Computed values

| Compound | Symmetry | System | Theory | Calculated largest gap near EF [eV] | Calculated E_LUMO − E_HOMO [eV] | Cell spin magnetic moment [μ_B] | Maximum local spin moment [μ_B] | measured |
|---|---|---|---|---|---|---|---|---|
| KBe₂BO₃F₂ | R32 | neutral vacant K site (Va(K)), periodic cell with 36 atoms | HSE06 hybrid DFT | 8.065 | 0.000 | 1 | 0.139 | undoped KBe2BO3F2 (R32): optical gap 8.43 eV (UV absorption edge) |
| Hf2Si3C5 | Cm | Ta substituting for Hf (site 1 of 2), 1 in 6 | HSE06 hybrid DFT | 0.430 | 0.000 | 1 | 0.185 | - |